a (10-10)-oriented MgSr5 surface (R32, #155) (4.0 Å film) was studied in vdW-DF-C09 (remark: doubtful: it includes the strain energy of another functional's geometry), where its surface energy per unit area equals 0.70 J/m2.

A neutral missing Ge atom (v_Ge) (site 4 of 5) in SnGe11 (C222, #21) (24-atom cell) was studied in DFT-HSE06, where its density of states N(E) averaged over approximately EF ± 0.4 eV equals 0.195 states/eV per atom.

a (110)-oriented PtY5Te4 surface (I4/mmm, #139) (11.9 Å film) was studied in vdW-DF-cx, where its calculated VBM–CBM gap equals 0.00 eV.

The (10-10) surface of Ti2InN (P63/mmc) (7.9 Å film) was studied in DFT-PBEsol, where its work function φ equals 3.69 eV.

Within DFT-PBEsol, a neutral missing Cs atom (v_Cs) in CoK2CsO2 (I4/mmm, #139) (30-atom cell, from the pure elements) is found to have a formation enthalpy of 0.37 eV.

Within DFT-PBEsol, Co-site Cr (Cr_Co) in Heusler Co2MnSi (Fm-3m, #225) (1 in 16) (remark: doubtful) is found to have a density of states N(E) averaged over approximately EF ± 0.4 eV of 0.390 states/eV per atom, a spin polarization near EF of 54.78 %, a total spin magnetic moment of the cell of 37 Bohr magnetons and a maximum site-projected spin moment of 2.951 Bohr magnetons.

PdIrCa2N2 (Pmmm, #47) was studied in PET-OMat-S (machine-learned potential), where its volume equals 17.0 Å3/atom.

Ta-site La (La_Ta) in M-type TaYO4 (1 in 8) was studied in DFT-PBEsol (remark: doubtful: this method may have relaxed the cell to another structure than the given one), where its maximum site-projected spin moment equals 0.349 Bohr magnetons.

Within GW (G0W0 from r²SCAN), Pb substituting for Sn (3-fold site) in Sn3O4 (P21/c) (1 in 12) is found to have a calculated largest energy gap near the Fermi level of 2.789 eV and a calculated energy separation between the highest filled and lowest empty states of 2.789 eV. Measurements on Sn3O4 (P21/c) find a band gap of 2.61 eV (nanostructure, diffuse reflectance).

Within PBEsol+D3(BJ), a (110)-oriented CaSrSi surface (F-43m, #216) (12.9 Å film) (remark: doubtful: it includes the strain energy of another functional's geometry) is found to have a surface energy per unit area of 0.86 J/m2.

Hf6Sn2Ge (P-62m) was studied in DFT-r2SCAN, where its volume equals 21.1 Å3/atom.

Within r²SCAN+SOC, Sb substituting for Ge (site 5 of 6) in Ge6C (C2/m) (1 in 24) (remark: doubtful: it includes the strain energy of another functional's geometry) is found to have a substitution energy of 0.89 eV.